Zr3Ni4Si3Ge [Imm2] by DFT-r2SCAN => density 7.003 g/cm³, mean distance to the nearest neighbour 2.456 Å, lattice constant a 3.864 Å, lattice constant b 12.76 Å, lattice constant c 6.399 Å, mean distance from Ge to its 6 nearest neighbours 2.616 Å
Y2Sc6Sb7As [Imm2] by DFT-r2SCAN => density 5.486 g/cm³, mean distance to the nearest neighbour 2.904 Å, lattice constant a 8.377 Å, lattice constant b 11.87 Å, lattice constant c 8.371 Å, mean distance from Sb to its 6 nearest neighbours 2.976 Å
V5S4 [I4/m] by DFT-r2SCAN => density 5.034 g/cm³, mean distance to the nearest neighbour 2.339 Å, lattice constant a 8.930 Å, lattice constant c 3.168 Å, mean distance from S to its 6 nearest neighbours 2.395 Å; vs expt.: a = 8.988, c = 3.224 Å (diffraction)
Mg2WTeO8 [P2] by DFT-HSE06 => density 6.166 g/cm³, mean distance to the nearest neighbour 1.887 Å, mean distance from W to its 6 nearest neighbours 1.943 Å, mean distance from Te to its 6 nearest neighbours 1.927 Å
Hf3VN [Cmcm] by DFT-r2SCAN => density 12.11 g/cm³, mean distance to the nearest neighbour 2.355 Å, lattice constant a 3.154 Å, lattice constant b 11.93 Å, lattice constant c 8.746 Å, mean distance from V to its 8 nearest neighbours 2.861 Å
Mg3In [P63/mmc] by DFT-r2SCAN => density 3.529 g/cm³, mean distance to the nearest neighbour 3.137 Å, lattice constant a 6.275 Å, lattice constant c 5.181 Å, mean distance from Mg to its 12 nearest neighbours 3.149 Å
Ni6Si7Ge [Pm] by DFT-r2SCAN => density 5.686 g/cm³, mean distance to the nearest neighbour 2.312 Å, lattice constant a 6.268 Å, lattice constant b 3.640 Å, lattice constant c 8.228 Å, β of the conventional cell 104.8 °
ZnHg2Se3 [P1] by rev-vdW-DF2 => density 7.910 g/cm³, mean distance to the nearest neighbour 2.520 Å, lattice constant a 4.242 Å, lattice constant b 7.269 Å, lattice constant c 10.32 Å, mean distance from Hg to its 2 nearest neighbours 2.594 Å
Ni2PtAuBi6 [Pm] by DFT-r2SCAN => density 12.13 g/cm³, mean distance to the nearest neighbour 2.741 Å, lattice constant a 7.654 Å, lattice constant b 4.083 Å, lattice constant c 7.796 Å, β of the conventional cell 97.89 °
Hf3ZrPt4Ga2Bi2 [C2] by DFT-HSE06 => density 12.93 g/cm³, mean distance to the nearest neighbour 2.674 Å, lattice constant a 8.941 Å, lattice constant b 12.60 Å, lattice constant c 6.321 Å, β of the conventional cell 134.9 °
Li4Sr4AsP3 [Pm] by DFT-PBEsol => density 3.530 g/cm³, mean distance to the nearest neighbour 2.763 Å, lattice constant a 7.421 Å, lattice constant b 4.397 Å, lattice constant c 7.874 Å, β of the conventional cell 90.16 °
W2Al3Ge [Amm2] by DFT-r2SCAN => density 9.548 g/cm³, mean distance to the nearest neighbour 2.679 Å, lattice constant a 4.601 Å, lattice constant b 4.608 Å, lattice constant c 8.552 Å, mean distance from Ge to its 10 nearest neighbours 2.740 Å
TaV2Rh3Ni6 [C2/m] by DFT-r2SCAN => density 10.73 g/cm³, mean distance to the nearest neighbour 2.524 Å, lattice constant a 9.040 Å, lattice constant b 5.113 Å, lattice constant c 6.321 Å, β of the conventional cell 91.69 °
MgCd2ZnO4 [Cmmm] by DFT-PBEsol => density 6.685 g/cm³, mean distance to the nearest neighbour 2.104 Å, lattice constant a 6.586 Å, lattice constant b 8.918 Å, lattice constant c 3.202 Å, mean distance from Cd to its 6 nearest neighbours 2.287 Å
Zn2AlIn2MnS8 [C2/m] by DFT-r2SCAN => density 4.174 g/cm³, mean distance to the nearest neighbour 2.398 Å, lattice constant a 12.59 Å, lattice constant b 7.373 Å, lattice constant c 7.307 Å, β of the conventional cell 124.9 °
LaPd3Sn [Imma] by DFT-PBEsol => density 9.551 g/cm³, mean distance to the nearest neighbour 2.695 Å, lattice constant a 5.587 Å, lattice constant b 7.960 Å, lattice constant c 9.020 Å, mean distance from Sn to its 6 nearest neighbours 2.673 Å
AgAu3Cd2O8 [P-1] by DFT-HSE06 => density 9.814 g/cm³, mean distance to the nearest neighbour 2.045 Å, lattice constant a 5.938 Å, lattice constant b 5.949 Å, lattice constant c 6.540 Å, mean distance from Ag to its 4 nearest neighbours 1.997 Å
Ti5WRu6 [Immm] by DFT-r2SCAN => density 9.845 g/cm³, mean distance to the nearest neighbour 2.647 Å, lattice constant a 4.342 Å, lattice constant b 6.144 Å, lattice constant c 13.02 Å, mean distance from Ti to its 8 nearest neighbours 2.658 Å
Nb2WSiGe5 [C2] by DFT-r2SCAN => density 9.057 g/cm³, mean distance to the nearest neighbour 2.611 Å, lattice constant a 4.884 Å, lattice constant b 8.532 Å, lattice constant c 6.695 Å, β of the conventional cell 90.10 °
Ta2Te5Se3 [Pm] by DFT-r2SCAN => density 7.459 g/cm³, mean distance to the nearest neighbour 2.767 Å, lattice constant a 6.320 Å, lattice constant b 6.731 Å, lattice constant c 6.475 Å, β of the conventional cell 91.25 °
Sr2Nb2O7 [Cmcm] by DFT-r2SCAN => density 5.095 g/cm³, mean distance to the nearest neighbour 2.043 Å, lattice constant a 3.969 Å, lattice constant b 27.20 Å, lattice constant c 5.711 Å, mean distance from Nb to its 6 nearest neighbours 1.999 Å; vs expt.: Sr2Nb2O7 (Cmc21): density = 5.206 g/cm³ (from XRD lattice parameters)
Ta2V2Si4AsP3 [I4mm] by DFT-r2SCAN => density 7.135 g/cm³, mean distance to the nearest neighbour 2.506 Å, lattice constant a 4.793 Å, lattice constant c 15.07 Å, mean distance from As to its 9 nearest neighbours 2.732 Å, mean distance from P to its 9 nearest neighbours 2.728 Å
Zr8NbMoGa6 [I-42m] by DFT-r2SCAN => density 7.306 g/cm³, mean distance to the nearest neighbour 2.759 Å, lattice constant a 10.72 Å, lattice constant c 5.288 Å, mean distance from Nb to its 6 nearest neighbours 2.704 Å, mean distance from Mo to its 6 nearest neighbours 2.683 Å
Sc2InGaO6 [R-3] by DFT-PBEsol => density 5.094 g/cm³, mean distance to the nearest neighbour 2.034 Å, lattice constant a 5.281 Å, lattice constant c 15.00 Å, mean distance from In to its 6 nearest neighbours 2.178 Å, mean distance from Ga to its 6 nearest neighbours 2.013 Å
Hf6B3N2 [C2/m] by DFT-r2SCAN => density 12.15 g/cm³, mean distance to the nearest neighbour 2.288 Å, lattice constant a 5.773 Å, lattice constant c 5.704 Å, β of the conventional cell 109.6 °, mean distance from Hf to its 5 nearest neighbours 2.332 Å
Ca4Bi2AsPO12 [Cm] by DFT-r2SCAN => density 5.024 g/cm³, mean distance to the nearest neighbour 1.928 Å, lattice constant a 11.86 Å, lattice constant b 8.839 Å, lattice constant c 5.523 Å, β of the conventional cell 90.36 °
TeS2 [C2] by r2SCAN+D3(BJ) => density 3.907 g/cm³, mean distance to the nearest neighbour 2.207 Å, mean distance from S to its 2 nearest neighbours 2.270 Å, mean distance from Te to its 2 nearest neighbours 2.460 Å
Cd3Zn2SeTe2S2 [Pm] by DFT-PBEsol => density 5.402 g/cm³, mean distance to the nearest neighbour 2.507 Å, lattice constant a 7.281 Å, lattice constant b 4.227 Å, lattice constant c 17.46 Å, β of the conventional cell 97.67 °
Yb2Ni4AsP3 [Amm2] by DFT-r2SCAN => density 8.717 g/cm³, mean distance to the nearest neighbour 2.400 Å, lattice constant a 5.516 Å, lattice constant b 5.481 Å, lattice constant c 9.435 Å, mean distance from P to its 5 nearest neighbours 2.265 Å
Sc5Bi3SbTe [Cm] by DFT-r2SCAN => density 6.891 g/cm³, mean distance to the nearest neighbour 2.953 Å, lattice constant a 13.34 Å, lattice constant b 5.966 Å, lattice constant c 9.430 Å, β of the conventional cell 135.0 °
V2Se3SH2 [Pm] by r2SCAN+D3(BJ) => density 5.349 g/cm³, mean distance to the nearest neighbour 2.154 Å, lattice constant a 5.558 Å, lattice constant b 3.210 Å, lattice constant c 6.744 Å, β of the conventional cell 105.8 °
BaSr2Lu4O9 [R3] by DFT-HSE06 => density 7.630 g/cm³, mean distance to the nearest neighbour 2.251 Å, lattice constant a 5.924 Å, lattice constant c 24.84 Å, mean distance from Ba to its 3 nearest neighbours 2.687 Å, mean distance from Sr to its 3 nearest neighbours 2.510 Å